Calculated properties

pyrochlore lutetium titanate, at a pressure of 8 GPa | GGA-PBEsol | a-axis lattice constant 9.855 Å | D_calc 7.741 g/cm3 | ⟨dNN⟩ 1.983 Å | shortest Ti–X distance (X in the first shell) 1.927 Å | maximum distance from Ti to its first-shell neighbors 1.927 Å | volumetric strain -3.632 % [experiment: Lu2Ti2O7 (Fd-3m) at ambient pressure: a = 10.026 Å (X-ray diffraction), density = 7290 kg/m³]
monoclinic InCu₇O₄ (#12), -1% biaxial strain parallel to (100) | GGA-PBEsol | a-axis lattice constant 6.428 Å | unit cell dimension b 5.860 Å | c-axis lattice parameter 9.032 Å | D_calc 6.205 g/cm3 | ⟨dNN⟩ 1.880 Å | shortest O–X distance (X in the first shell) 1.819 Å
rhombohedral ordered In₀.₅Al₀.₅P (#160), +2% biaxial strain parallel to (0001) | GGA-PBE | a-axis lattice constant 4.131 Å | c-axis lattice parameter 78.76 Å | D_calc 3.489 g/cm3 | ⟨dNN⟩ 2.458 Å | shortest In–X distance (X in the first shell) 2.551 Å | maximum distance from In to its first-shell neighbors 2.588 Å
InGa2PAs2 (P3m1) | GGA-PBE | a-axis lattice constant 4.108 Å | c-axis lattice parameter 10.12 Å | D_calc 4.883 g/cm3 | ⟨dNN⟩ 2.496 Å | shortest In–X distance (X in the first shell) 2.577 Å | maximum distance from In to its first-shell neighbors 2.594 Å
Zn2PbSn (Pm) | GGA-PBE | a-axis lattice constant 4.155 Å | unit cell dimension b 4.167 Å | c-axis lattice parameter 5.659 Å | D_calc 8.261 g/cm3 | ⟨dNN⟩ 2.790 Å | conventional unit cell angle β 110.5 deg
hexagonal TaWSe₄ (#187) | PBE+D3(BJ) | a-axis lattice constant 3.361 Å | c-axis lattice parameter 12.53 Å | D_calc 9.224 g/cm3 | ⟨dNN⟩ 2.564 Å | shortest Ta–X distance (X in the first shell) 2.581 Å | maximum distance from Ta to its first-shell neighbors 2.581 Å [experiment: W0.50Ta0.50Se2 (alloy, CdCl2 type, R-3m): density = 8.999 g/cm³ (powder, X-ray density)]
rhombohedral ordered Cd₀.₅Zn₀.₅O (#160), +1% biaxial strain parallel to (0001) | GGA-PBEsol | a-axis lattice constant 3.388 Å | c-axis lattice parameter 16.81 Å | D_calc 6.254 g/cm3 | ⟨dNN⟩ 2.018 Å | shortest Cd–X distance (X in the first shell) 2.156 Å | maximum distance from Cd to its first-shell neighbors 2.187 Å
tetragonal AgSe₃ (#123) | GGA-PBEsol | a-axis lattice constant 2.770 Å | c-axis lattice parameter 11.11 Å | D_calc 6.717 g/cm3 | ⟨dNN⟩ 2.592 Å
51R-silicon carbide, +1% biaxial strain parallel to (0001) | GGA-PBEsol | a-axis lattice constant 3.109 Å | c-axis lattice parameter 128.1 Å | D_calc 3.166 g/cm3 | ⟨dNN⟩ 1.892 Å | shortest Si–X distance (X in the first shell) 1.890 Å | maximum distance from Si to its first-shell neighbors 1.901 Å [experiment: unstrained SiC (51R, R3m): a = 3.08, c = 129 Å, density = 3.218 g/cm³ (300 K)]
monoclinic TiMoGe₂Si₂ (#5), +1.2% biaxial strain parallel to (100) | GGA-PBEsol | a-axis lattice constant 4.756 Å | unit cell dimension b 8.472 Å | c-axis lattice parameter 4.985 Å | D_calc 6.538 g/cm3 | ⟨dNN⟩ 2.561 Å | shortest Ti–X distance (X in the first shell) 2.585 Å
CaF2-type PtGa₂ | GGA-PBEsol | a-axis lattice constant 5.920 Å | D_calc 10.71 g/cm3 | ⟨dNN⟩ 2.564 Å [experiment: a = 5.91 Å (C1 (fluorite or antifluorite type))]
Ho2Ni2Sn (P4/mbm) | GGA-PBE | a-axis lattice constant 7.334 Å | c-axis lattice parameter 3.633 Å [experiment: a = 7.293 Å (X-ray diffraction)]
trigonal Mg₂ZnO₃ (#164), -3.6% [0001] uniaxial strain | GGA-PBE | a-axis lattice constant 3.053 Å | c-axis lattice parameter 7.129 Å | D_calc 4.676 g/cm3 | ⟨dNN⟩ 2.115 Å | shortest Zn–X distance (X in the first shell) 2.150 Å | maximum distance from Zn to its first-shell neighbors 2.150 Å
tetragonal GaBAs₂ (#115) | r²SCAN | a-axis lattice constant 3.661 Å | c-axis lattice parameter 5.364 Å | D_calc 5.322 g/cm3 | ⟨dNN⟩ 2.217 Å
orthorhombic GeSiC (#44) | GGA-PBEsol | a-axis lattice constant 3.368 Å | unit cell dimension b 3.420 Å | c-axis lattice parameter 14.73 Å | D_calc 4.414 g/cm3 | ⟨dNN⟩ 2.041 Å | shortest C–X distance (X in the first shell) 1.965 Å
orthorhombic AuCuO (#67), at a pressure of 1.5 GPa | DFT-LDA (remark: doubtful) | a-axis lattice constant 6.004 Å | unit cell dimension b 6.882 Å | c-axis lattice parameter 4.112 Å | maximum distance from O to its first-shell neighbors 2.017 Å